RbZn2BO3Cl2 (R32): theory against experiment

Lattice constant c. Calculations give 27.38 Å with DFT (r2SCAN) and 27.8 Å with hybrid DFT (HSE06). In the lab it is 27.221 Å (single crystal, 293 K, single-crystal X-ray diffraction).

Band gap. Calculations give 3.84 eV with DFT (PBEsol), 6.50 eV with GW (G0W0 from r²SCAN), 5.69 eV with HSE06@PBE, 4.37 eV with DFT (r2SCAN), 3.72 eV with DFT (PBE), 3.84 eV with DFT (LDA), 8.10 eV with DD-r²SCANH, 3.81 eV with PBEsol+D3(BJ), 3.79 eV with PBEsol+D3, 5.61 eV with hybrid DFT (HSE06), 4.30 eV with SCAN, 4.39 eV with r²SCAN+D4, 4.30 eV with r²SCAN+rVV10 and 7.56 eV with evGW@r²SCAN. Experiment gives 6.25 eV (optical gap, UV absorption edge) and 6.26 eV (optical gap, UV absorption).

Lattice constant a. Calculations give 4.978 Å with hybrid DFT (HSE06) and 4.972 Å with DFT (r2SCAN). Experiment gives 4.961 Å (single crystal, 293 K, single-crystal X-ray diffraction).